Simulation summary

Compound	Space group	Case	measured	Method	Result
cubic CsSnBr3	Pm-3m	-	a = 5.785 Å (cubic perovskite, powder XRD)	PBE	a-axis lattice constant 5.910 Å; density ρ 3.951 g/cc; ⟨dNN⟩ 3.200 Å
Ge₂O₈SiSn	#5	(100) plane strained biaxially by -1.5%	-	PBE	computed smallest direct gap 2.912 eV